| Compound | Space group | System | Theory | Remark | Result | experiment |
|---|---|---|---|---|---|---|
| tetragonal F4 H2 K1 Rb1 | I422, No. 97 | P = 4 GPa | DFT (PBEsol) | - | calculated minimum direct band gap 7.387 eV | - |
| trigonal Bi1 Mg2 Sb1 Sr1 | P3m1, No. 156 | - | MS-B86bl | - | atomic volume 32 A^3/atom | - |
| chalcopyrite ZnSnP₂ | - | (001) plane strained biaxially by -1% | PET-OMat-S+D3(BJ) (machine-learned potential) | - | E_strained − E_unstrained 1.470 meV per atom; half-trace of the in-plane stress tensor (compression negative) -1.058 GPa | - |
| tetragonal Au1 Ge2 Zr1 | P4/mmm, No. 123 | - | HSE06 hybrid DFT | - | atomic volume 18 A^3/atom | - |
| Zr3Si | Pm-3n | - | r²SCAN+SOC | - | E_f -0.4 eV per atom | Zr3Si (P42/n): formation enthalpy -52 kcal/mol (single crystal, 298.15 K) |
| tetragonal Br1 Gd1 O1 | P4/nmm, No. 129 | - | r2SCAN meta-GGA | - | E_f -2.3 eV per atom | - |
| tetragonal B1 Cs1 N2 Na2 | I4/mmm, No. 139 | - | DFT (PBEsol) | - | static dielectric constant ε0 11 | - |
| orthorhombic As1 Br5 Cs1 Rb1 | Imm2, No. 44 | - | DFT (PBEsol) | doubtful | electron band mass 0.69 m₀ | - |
| tetragonal Co1 Ni2 Pt5 | I4/mmm, No. 139 | - | DFT-LDA | - | calculated energy gap 0.0 eV | - |
| trigonal C5 Ge1 Si5 Sn1 | P3m1, No. 156 | - | rMS-RPBEl | - | E_f 0.2 eV per atom | - |
| cubic Cd1 O1 | Pm3̄n, No. 223 | - | r²SCANh | - | calculated minimum direct band gap 1.270 eV | Cd1 O1 (Fm-3m): smallest direct gap 2.28 eV |
| CaLaRu2Sn2 | P4mm | +4.5% biaxial strain in the (001) plane | HSE12s | - | calculated energy gap 0.0 eV | - |
| tetragonal La1 Nb1 Pt2 Ta1 | I4̄m2, No. 119 | - | DFT (PBEsol) | - | atomic volume 21 A^3/atom | - |
| Mg2Si2PSbAs2 | C2 | +3% biaxial strain in the (001) plane | DFT (PBEsol) | - | E_strained − E_unstrained 13.20 meV per atom; half-trace of the in-plane stress tensor (compression negative) 2.868 GPa | - |
| tetragonal Cr1 Mo1 N1 | P4/nmm, No. 129 | lattice fixed to that of NbCrN | SCAN | - | DOS near EF (about ±0.2 eV) 0.460 states/eV per atom | - |
| Er2SbO2 | I4/mmm | - | PBEsol+SOC | - | DOS near EF (about ±0.2 eV) 1.747 states/eV per atom; maximum local spin moment 2.595 μB; largest single-atom μ_orb (magnitude) 3.848 μB | - |
| trigonal C1 Ga1 Hf1 W1 | P3̄m1, No. 164 | - | PET-OMAD-S (machine-learned potential) | - | lowest zone-centre optic mode frequency (negative when imaginary) 58.69 1/cm | - |
| tetragonal Au1 C2 Rb1 | P4/mmm, No. 123 | -4.5% [001] uniaxial strain | DFT (PBEsol) | without LO-TO splitting | highest-frequency Γ mode without LO–TO splitting 2174 1/cm | unstrained Au1 C2 Rb1 (P4/mmm): highest zone-centre phonon 1991 cm⁻¹ (powder, Raman) |
| triclinic Bi1 Br5 I1 In1 K2 | P1, No. 1 | - | PET-OMat-S (machine-learned potential) | - | bulk elastic modulus 12 GPa | - |
| orthorhombic Al2 In3 N1 P4 | Imm2, No. 44 | - | r2SCAN meta-GGA | - | atomic volume 21 A^3/atom | - |
| tetragonal Ca1 Cs1 H4 K1 | I4mm, No. 107 | - | PET-OMAD-S+D3(BJ) (machine-learned potential) | - | E_f -0.4 eV per atom | - |
| tetragonal Au1 Ti2 V1 | P4₂/mmc, No. 131 | - | HSE06 hybrid DFT | - | lowest zone-centre optic mode frequency (negative when imaginary) 104.3 1/cm | - |
| MgHg4SeTe4 | Imm2 | - | r2SCAN meta-GGA | without LO-TO splitting | highest-frequency Γ mode without LO–TO splitting 265 1/cm | - |
| hexagonal Ag1 Cu6 Ge1 | P6̄m2, No. 187 | - | MACE-MPA-0 (machine-learned potential) | - | lowest zone-centre optic mode frequency (negative when imaginary) 82.21 1/cm | - |